RPBE gives intermetallic MoBe12 in I4/mmm (remark: −0.81 eV and −0.99 eV on other faces) an adsorption energy of H by RPBE of -0.63 eV.
r2SCAN meta-GGA predicts that Pd16C (palladium carbide) in Im-3m (NSP calculation) has a density of 11.53 g/cm³, a cohesive energy of 4.27 eV/atom and a states at Fermi level of 1.567 per eV per atom.
r2SCAN meta-GGA predicts that intermetallic Sm2Ru5Ga9(114) surface in I4/mmm has a surface energy of 1.57 J/m².
RPBE predicts that Mg17AuAl11 in Cm has an adsorption energy of N by RPBE of -0.56 eV.
r2SCAN meta-GGA predicts that ordered HgSn0.5Si0.5P2 in I-4 has a volume of 23.2 Å³ per atom.
DFT-LDA gives hexagonal ZrO in P-62m a density of 7.24 g/cm³, an energy above competing phases of -71 meV/atom and a states at Fermi level of 0.04 per eV per atom.
r2SCAN meta-GGA gives intermetallic Sm2CuIn3 in P3m1 a shear modulus of 44 GPa and a Young's modulus of 108 GPa.
HSE06 hybrid DFT predicts that Ag3SbSe4 in Pmn21 has a calculated least direct gap of 0.68 eV, a calculated band gap with spin-orbit coupling of 0.62 eV, a density of 5.64 g/cm³ and an energy above competing phases of -11 meV/atom.
QSGW with the vertex gives Sc4N2S3 in C2/m a band gap by QSGW with the vertex of 2.98 eV and a least direct gap by QSGW with the vertex of 3.00 eV.
G0W0@r²SCAN, before the exciton predicts that orthorhombic BiSbSe3 in Pnma has a calculated band gap by G0W0, before the exciton of 1.44 eV.
r²SCAN+rVV10 gives PrAgAsP in P21/m a volume of 21.4 Å³ per atom.
a hybrid's calculation of manganese's light (HSE06 ΔSCF on r²SCAN+U's structure, scaled to measurement) predicts that K2Cd(N3)4 in C2/m has an energy of Mn²⁺'s emission of 1.585 eV.
r2SCAN meta-GGA gives the (001) surface of Lu3Ni2Ga4 in Pnma (no spin) a work function of 3.49 eV.
r2SCAN meta-GGA gives Mn5Co6Si in Immm a magnetic moment of 1.75 μB per atom.
r2SCAN meta-GGA predicts that TmCoGe (thulium cobalt germanide) in Pnma has a density of 9.79 g/cm³, an energy above competing phases of -5 meV/atom and a states at Fermi level of 0.38 per eV per atom.
r2SCAN meta-GGA gives Na7Sr8Mn8CoH48(001) surface in P1 (remark: perhaps lowered by a distortion) a surface energy of 0.39 J/m².
QSGW with the vertex gives LiNO2·H2O in P21/c a band gap by QSGW with the vertex of 8.41 eV and a least direct gap by QSGW with the vertex of 8.43 eV.
r2SCAN meta-GGA gives iron disilicide in Cmce a density of 5.08 g/cm³, an energy above competing phases of -100 meV/atom and a cohesive energy of 4.95 eV/atom. When it is measured, the density is 4.74 g/cm³.
r2SCAN meta-GGA gives intermetallic MnPd2 in Pnma a largest atomic moment of 4.16 μB, a magnetisation of 0.00 T, a size of the spin polarisation at Fermi level of 0.00 % and a lead of parallel spins over the best other order of -87 meV per magnetic atom. As measured, it has an ordered moment of 4 μB (orthorhombic, powder, for Mn, sample with 32 at% Mn, neutron diffraction).
r2SCAN meta-GGA predicts that Li4Cr3Ti3V2O16 in P1 has a magnetic moment of 0.00 μB per atom.
r2SCAN meta-GGA gives the (001) face of Zr4AlN2 (zirconium aluminum nitride) in Cmcm a surface energy of 1.96 J/m².
r2SCAN meta-GGA gives LuBi3O6 (lutetium bismuth oxide) in R-3 a volume of 16.9 Å³ per atom.
r²SCAN+rVV10 gives the (010) surface of La3Si2O in Cmmm a work function of 2.51 eV.
DD-RSH-CAM with spin-orbit coupling predicts that Rb2CaH4 in I4/mmm has a calculated band gap of 6.23 eV.
r2SCAN meta-GGA predicts that Na2CuO2 (sodium copper oxide) in Immm has a formation energy of -1.22 eV per atom.
r²SCAN+rVV10 predicts that the (101) face of GdBiS3 (gadolinium bismuth sulfide) in Pnma (against: GaAs) has a semilocal ionisation energy of 6.27 eV and a semilocal electron affinity of 4.31 eV.
r2SCAN meta-GGA gives In24SbAs7O56 in C2 a formation energy of -1.69 eV per atom.
r2SCAN meta-GGA gives La12Ga20O47Te(010) surface in P1 a surface energy of 1.10 J/m².
r²SCAN+rVV10 gives Li4Sr3La5O12 (lithium strontium lanthanum oxide) in Pm a bulk modulus of 117 GPa.
r²SCAN+rVV10 predicts that HgSbAs in R3m has a volume of 28.7 Å³ per atom.
HSE06 hybrid DFT gives β-silicon nitride a least vertical distance from the electrons' band to the next, near its edge, in HSE06, up to 5 eV of 0.36 eV.
r²SCAN+U gives FeAl7W8O32 in Cm a density of 7.69 g/cm³ and an energy above competing phases of 15 meV/atom.